Computed values

Crystal	Symmetry	Case	Theory	Remark	Result	observed
rhombohedral zinc hafnium nitride (ZnHfN2)	R-3m, No. 166	-	DFT-HSE06	-	atomic volume 11.2 Å^3/atom	-
orthorhombic intermetallic TiAl3	Pmmm, No. 47	-	DFT-r2SCAN	-	electronic density of states near the Fermi level (within about 0.2 eV) 0.483 states/eV per atom; shear modulus (VRH average) 76.87 GPa; Hill-averaged Young's modulus 186.4 GPa; Poisson's ratio (Voigt–Reuss–Hill average) 0.212; isotropic aggregate VP 7.934 km/s; isotropic aggregate VS 4.795 km/s	TiAl3 (tI8, I4/mmm): shear modulus = 93 GPa (polycrystal, average of single-crystal constants); TiAl3 (I4/mmm): Young's modulus = 220 GPa (nanoindentation), Poisson's ratio = 0.196 (ultrasonic pulse echo)
tetragonal In5As4Sb	I-4m2, No. 119	-	DFT-PBEsol	without LO-TO splitting	highest phonon wavenumber at q = 0 (without LO–TO splitting) 217 cm^-1	-
rhombohedral Cd4S2SeTe	R3m, No. 160	-	PET-OMAD-S (machine-learned potential)	-	lowest optical phonon frequency at Γ (imaginary shown as negative) 24.70 cm^-1	-
SrO	Pm-3m	-	TASK	-	computed E_gap 4.21 eV	SrO (phase not stated): band gap = 5.7 eV (indirect, approximate)
NbO-type WN	-	-	DFT-HSE06	-	electronic density of states near the Fermi level (within about 0.2 eV) 0.203 states/eV per atom	-
NiPdAgIn	Pmmm	-	DFT-r2SCAN	-	density ρ 10.38 g/cc; mean nearest-neighbour (NN) spacing 2.757 Å; length of lattice vector a 3.709 Å; cell length b 4.081 Å; cell length c 4.099 Å; mean Ni-site bond distance (CN = 12) 2.804 Å	-
tetragonal Zr4GeSi	I422, No. 97	-4.5% biaxial strain parallel to (100)	r2SCAN+rVV10	-	electronic density of states near the Fermi level (within about 0.2 eV) 0.412 states/eV per atom; strain energy per atom 75.15 meV atom⁻¹; average of the two in-plane principal stresses (tension taken as positive) -14.43 GPa	-